## monoclinic ordered WS₁.₅Se₀.₅ (Cm), free-standing 2D crystal, number of layers: 1
rev-vdW-DF2 results
mean NN distance: 2.434 Å
vertical distance between the top and bottom atoms: 3.310 Å
lattice parameter a: 3.201 Å
b-axis length: 5.539 Å

## GaAl4P4As (Cm)
HSE06@PBE results
calculated Eg (direct): 2.465 eV

## Al3PAs2 (P3m1), S substituting for P, 1 in 4
r²SCAN+rVV10 results
remark: doubtful
total magnetization of the cell: 0.105 μ_B
largest atomic spin magnetic moment: 0.004 μ_B

## 2H-tantalum disulfide
DFT (PBE) results
remark: doubtful: it includes the strain energy of another functional's geometry
formation enthalpy: -1.07 eV atom⁻¹
lab value: formation enthalpy = -354 kJ/mol, or -1.223 eV/atom (powder, Kubaschewski's thermochemical tables)

## tetragonal CGe₂Si₃ (I4̄m2), neutral carbon-on-germanium antisite (C_Ge), vs. pure elements, 30 atoms/cell
DFT (PBE) results
remark: doubtful: it includes the strain energy of another functional's geometry
E_form: -0.75 eV

## orthorhombic ordered HgSe₀.₂₅S₀.₇₅ (Pmm2)
DFT (PBEsol) results
formation enthalpy: -0.18 eV atom⁻¹

## trigonal Hf₂S₁₀SnZr₂ (P3̄m1), neutral lithium in an interstitial position (Liᵢ), supercell size: 45 atoms
DFT (PBE) results
calculated occupied-unoccupied gap: 0.000 eV

## tetragonal O₄SiW(110) slab (I4₁md), 6.5-Å-thick slab
DFT (PBE) results
EA: 4.41 eV

## tetragonal C₃Si (P4̄m2), neutral carbon-on-silicon antisite (C_Si), +1% biaxial (001) strain, 32-atom supercell, Si-rich conditions
WC results
remark: doubtful: it includes the strain energy of another functional's geometry
E_form: 0.05 eV

## orthorhombic titanium dioxide(010) slab (Pnma), 3.7-Å-thick slab
RPBE+U results
remark: doubtful: it includes the strain energy of another functional's geometry
surface energy σ: 0.29 J/m²
lab value: TiO2 (rutile, P42/mnm): mean surface energy = 2.2 J/m² (calorimetry)

## monoclinic ordered Sn₀.₅Ge₀.₅S₀.₂₅Se₀.₇₅ (Pm), free-standing 2D crystal, number of layers: 1
HSE06@PBE results
calculated VBM–CBM gap: 1.18 eV

## rhombohedral ordered AlP₀.₅As₀.₂₅Sb₀.₂₅(112̄0) slab (R3m), 8.1-Å-thick slab
PBEsol+D3(BJ) results
ionization energy: 5.11 eV

## monoclinic Ag₂InSn(010) slab (P2₁/m), 7.4-Å-thick slab
DFT (PBEsol) results
surface energy σ: 0.60 J/m²

## rhombohedral Bi₂SeTe₂ (R3̄m)
PBE+D4 results
remark: doubtful: the gap is so narrow that the bands may be crossed or inverted
calculated Eg (direct): 0.046 eV
lab value: band gap = 0.3 eV (n-type)

## rhombohedral ordered Sn₀.₅Ge₀.₅(112̄0) slab (R3̄m), H-capped slab of thickness 4.4 Å
PET-OMAD-S (machine-learned potential) results
surface energy referenced to the bulk and molecular H₂: 0.312 J/m²

## tetragonal Al₂As₃In(100) slab (I4̄m2), 6.1-Å-thick slab
PET-MAD-S 1.6 (machine-learned potential) results
surface energy σ: 0.78 J/m²